DFT results

Calculations on Co₃SeGe₂S [R3m] (constrained to the Co₃SeSn₂S lattice) with DFT (LDA) yield a N(E) within ~0.2 eV of EF of 0.781 states/eV per atom and a largest local spin magnetic moment μ_spin of 0.000 Bohr magnetons. With DFT (LDA), we obtain for TaWMo [Fmm2] (+1.6% biaxial strain in the (001) plane) a unit-cell parameter a of 3.213 angstrom, a b of 4.582 angstrom, a unit cell dimension c of 13.16 angstrom, a theoretical density of 15.79 g/cm3, an average nearest-neighbour interatomic distance of 2.691 angstrom and a smallest first-neighbour distance of tungsten of 2.667 angstrom. Calculations on Cs₃FeO₃ [P2₁/c] with PBE+U yield a formation energy per atom of -1.58 eV/atom. With DFT-r2SCAN, we obtain for Pd8In3Sn [P-6m2] a unit-cell parameter a of 4.538 angstrom, a unit cell dimension c of 11.27 angstrom, a theoretical density of 10.86 g/cm3, an average nearest-neighbour interatomic distance of 2.686 angstrom, a smallest first-neighbour distance of tin of 2.620 angstrom and a maximum first-shell Sn–neighbour separation r_max of 2.973 angstrom. Calculations on TaVO5 [Pm] (at 3 GPa) with DFT-PBEsol yield a computed Eg^dir of 1.275 eV. With DFT-PBEsol, we obtain for a sheet of HfZrO₃Te (+1% uniaxial strain along the shortest lattice vector) (remark: doubtful) a CBM depth below vacuum of 4.17 eV. Calculations on ZrMoCN [R3m] with PET-OMAD-S (machine-learned potential) yield an incompressibility of 259 GPa. Calculations on LiMo3S6 [P-3m1] with GFN1-xTB (tight binding) yield a N(E) within ~0.2 eV of EF of 0.671 states/eV per atom. With DFT-r2SCAN, we obtain for Ga₂Al₂SbPAs₂ [Aem2] a maximum first-shell Ga–neighbour separation r_max of 2.605 angstrom. With PET-OMat-S (machine-learned potential), we obtain for bcc iron (initial structure: BCC) a Debye temperature from elastic constants of 463.3 K. When Fe (Im-3m) is measured, the Debye temperature is 470 K (compiled low-temperature limit). Calculations on SnSi₃O₈ [Immm] with DFT-HSE06 yield a computed bandgap energy of 5.67 eV. Calculations on YAl₃N₄ [Cmmm] with r2SCAN+rVV10 yield a computed bandgap energy of 2.22 eV. With DFT-r2SCAN, we obtain for Ge₂ZrO₆ [Immm] a formation energy per atom of -1.92 eV/atom. Calculations on In₂Ga₄PAs₅ [Pm] (biaxial ε∥ = +0.8%, (001) plane) with DFT-PBE yield a cell volume per atom of 25.4 A^3/atom. Calculations on a sheet of boron nitride (BN) (-2.4% uniaxial strain along the shortest lattice vector) with DFT (LDA) yield a computed Eg^dir of 4.683 eV. With DFT-PBEsol, we obtain for CsMgF3 [Pm-3m] a theoretical density of 4.866 g/cm3, an average nearest-neighbour interatomic distance of 2.264 angstrom, a unit-cell parameter a of 4.181 angstrom and a mean Mg-site bond distance (CN = 6) of 2.091 angstrom. With PET-MAD-S 1.6 (machine-learned potential), we obtain for CaHgF₃ [R3c] a cell volume per atom of 16.5 A^3/atom. With DFT-PBEsol, we obtain for a sheet of thallium iodide (TlI) a lowest Γ-point phonon frequency excluding acoustic modes (imaginary reported as negative) of 19.65 cm-1. Calculations on rocksalt indium monotelluride (at p = 6 GPa) with PET-OMat-S (machine-learned potential) yield a cell volume per atom of 27.9 A^3/atom. When InTe (Fm-3m) at ambient pressure is measured, the volume is 29.22 Å³/atom (diffraction). With DFT-r2SCAN, we obtain for a sheet of GeSb₂S₄ (remark: doubtful) a VBM depth below vacuum of 6.24 eV. Calculations on NiBrI [R3m] ((0001)-plane biaxial strain: +4.5%, cell clamped out of plane) with rev-vdW-DF2 yield a largest local spin magnetic moment μ_spin of 1.262 Bohr magnetons, a strain energy per atom of 28.94 meV per atom and a ⟨σ∥⟩ (tension positive) of 3.764 GPa. With PET-OMAD-S (machine-learned potential), we obtain for Sr₂NbWO₆ [P4/m] (at p = 4 GPa) a cell volume per atom of 12.5 A^3/atom. Calculations on KLaSn₂O₆ [P4/mmm] with SevenNet-l3i5 (machine-learned potential) yield an incompressibility of 147 GPa. With DFT-HSE06, we obtain for ScAl3O6 [P-3m1] (-2% biaxial strain in the (0001) plane) a computed bandgap energy of 5.95 eV.